DFT results

* CaHgGe [P6$_3$mc, no. 186]: DFT (PBEsol) DOS within ~0.2 eV of E$_F$ 0.112 states/eV per atom, energy relative to the P63/mmc phase -49.65 meV per atom
* magnesium sulphide (MgS) [P3m1, no. 156]: r2SCAN meta-GGA density 2.072 g/cm^3, avg. NN distance r$_{NN}$ 2.447 Å, lattice parameter along the a axis 4.001 Å, cell parameter along the c axis 65.14 Å, average of the 4 shortest interatomic distances from the Mg site 2.448 Å [experiment: MgS (cubic, Fm-3m): density = 2.68 g/cm³ (theoretical density)]
* AgTeS2 [Pmn21], +1% biaxial strain in the (010) plane: HSE06 hybrid DFT calculated band gap 0.00 eV
* Mn3Pt [Pm-3n], spins up-up-down: r2SCAN meta-GGA DOS within ~0.2 eV of E$_F$ 0.823 states/eV per atom, degree of spin polarisation around E$_F$ -21.66 %, maximum local spin moment 3.431 μ_B [experiment: Mn3Pt (Pm-3m): ordered moment = 3 μB (for Mn, give or take 0.3, at 77 K, by neutron diffraction, on a powder)]
* Sc$_3$S$_2$ [R$\bar{3}$m, no. 166], -3% (10$\bar{1}$0) biaxial strain: MGGAC (remark: doubtful: the average over energy may be far from the value at the Fermi level itself, and can even change the other way) DOS within ~0.2 eV of E$_F$ 0.759 states/eV per atom
* MnGa$_4$ [Im$\bar{3}$m, no. 229]: DFT (PBEsol) atomic volume 17.0 A^3/atom
* Ca$_2$RuCu$_3$O$_6$ [C2/m, no. 12]: HSE06 hybrid DFT net spin moment 0.25 μB/atom
* CCl$_3$F$_3$Si [C2/m, no. 12]: BEEF-vdW (remark: doubtful: it includes the strain energy of another functional's geometry) enthalpy of formation -1.48 eV/atom
* Y$_3$IrAl$_3$SnGe [P$\bar{6}$, no. 174], under uniaxial strain of -1.5% in the [11$\bar{2}$0] direction: HISS DOS within ~0.2 eV of E$_F$ 0.196 states/eV per atom
* YCu$_2$Sc$_2$Te$_2$O$_4$ [I4/mmm, no. 139]: SevenNet-l3i5 (machine-learned potential) (remark: doubtful: it includes the strain energy of another functional's geometry) enthalpy of formation -2.18 eV/atom
* Sc$_5$IrIn$_4$ [P4/mmm, no. 123]: HSE06 hybrid DFT (remark: doubtful: it includes the strain energy of another functional's geometry) enthalpy of formation -0.67 eV/atom
* Ta$_2$Ag$_9$Ni [I4/mmm, no. 139], I4/mmm site ordering, fraction of unlike pairs = 67%: r2SCAN+rVV10 DOS within ~0.4 eV of E$_F$ 0.834 states/eV per atom, degree of spin polarisation around E$_F$ 27.25 %, maximum local spin moment 1.568 μ_B
* ZrNbMn$_4$ [F$\bar{4}$3m, no. 216], parallel spin alignment: rev-vdW-DF2 net spin moment 0.46 μB/atom
* Pb$_2$Cd$_3$SnS$_6$ [P3m1, no. 156]: M11 calculated band gap 4.43 eV
* Au2Bi2ZrO4Se2 [I4/mmm]: rev-vdW-DF2 enthalpy of formation -1.38 eV/atom
* tantalum digermanide (TaGe$_2$) [I4/mmm, no. 139]: OFR2 atomic volume 15.9 A^3/atom [experiment: TaGe2 (P6222): volume = 15.79 Å³/atom (diffraction)]
* D019 V$_3$Sn [P6$_3$/mmc, no. 194]: HSE06 hybrid DFT atomic volume 15.2 A^3/atom [experiment: volume = 15.99 Å³/atom (diffraction)]
* Ba2LaNbO6 [C2/m], -3% uniaxial strain along [010]: r2SCAN meta-GGA atomic volume 16.0 A^3/atom [experiment: unstrained Ba2LaNbO6 (C2/m): volume = 15.61 Å³/atom (300 K, diffraction)]
* Ba$_2$CaS$_3$ [P$\bar{3}$m1, no. 164]: r2SCAN meta-GGA elastic stiffness constant C$_{33}$ 83.07 GPa, elastic stiffness constant C$_{44}$ 37.19 GPa, VRH Poisson's ratio 0.254, aggregate compressional wave velocity V$_P$ 4.764 km s⁻¹, isotropic aggregate V$_S$ 2.735 km s⁻¹, elastic-constant Debye temperature T$_D$ 292.4 K
* Ni$_3$AuS [Pm$\bar{3}$m, no. 221]: r2SCAN meta-GGA density 9.731 g/cm^3, avg. NN distance r$_{NN}$ 2.222 Å, lattice parameter along the a axis 4.104 Å, average of the 6 shortest interatomic distances from the S site 2.052 Å
* Ba$_2$IrPtSe$_6$ [Fm$\bar{3}$m, no. 225], at a pressure of 6 GPa: MS0 DOS within ~0.2 eV of E$_F$ 1.021 states/eV per atom
* LaRhAl$_4$Si$_2$ [P4/mmm, no. 123]: r2SCAN+SOC calculated band gap 0.00 eV
* La$_2$NiP [Pnma, no. 62]: r2SCAN meta-GGA DOS within ~0.4 eV of E$_F$ 0.693 states/eV per atom, G$_H$ 31.63 GPa, aggregate Young's modulus Y (VRH) 81.99 GPa, VRH Poisson's ratio 0.296, aggregate compressional wave velocity V$_P$ 4.110 km s⁻¹, isotropic aggregate V$_S$ 2.212 km s⁻¹
* LaHfP$_2$ [R$\bar{3}$m, no. 166]: r2SCAN meta-GGA lowest optical phonon frequency at Γ (imaginary shown as negative) 102.8 cm^-1
* Cd$_3$CaO$_4$ [Cmmm, no. 65]: HSE06 hybrid DFT (remark: doubtful: it includes the strain energy of another functional's geometry) enthalpy of formation -1.56 eV/atom
* Sc$_6$TeO$_{12}$ [R$\bar{3}$, no. 148], at a pressure of 4 GPa: DFT (PBEsol) atomic volume 11.1 A^3/atom
* BaSiCl$_6$ [Fm$\bar{3}$m, no. 225]: DFT (PBEsol) enthalpy of formation -1.55 eV/atom
* FePdF$_6$ [R$\bar{3}$, no. 148]: DFT-LDA DOS within ~0.2 eV of E$_F$ 0.311 states/eV per atom, degree of spin polarisation around E$_F$ -99.24 %, maximum local spin moment 3.678 μ_B
* Ti$_2$Ta$_5$ [I4/mmm, no. 139], -1.2% (100) biaxial strain: r2SCAN meta-GGA cell parameter along the c axis 22.50 Å, density 13.41 g/cm^3, avg. NN distance r$_{NN}$ 2.830 Å, shortest center-to-vertex distance in the Ti coordination polyhedron 2.816 Å, longest Ti bond length in the first coordination shell 3.363 Å, (100) out-of-plane strain 1.476 %
* C$_3$H$_3$BrO$_2$ [Cmc2$_1$, no. 36], at a pressure of 3 GPa: DD-r2SCANH calculated band gap 5.22 eV
* cadmium tin diarsenide (CdSnAs$_2$) [Ama2, no. 40], +1.5% (001) biaxial strain: r2SCAN meta-GGA atomic volume 28.9 A^3/atom
* CuInHf$_2$O$_6$ [R3, no. 146]: DFT (PBEsol) enthalpy of formation -2.50 eV/atom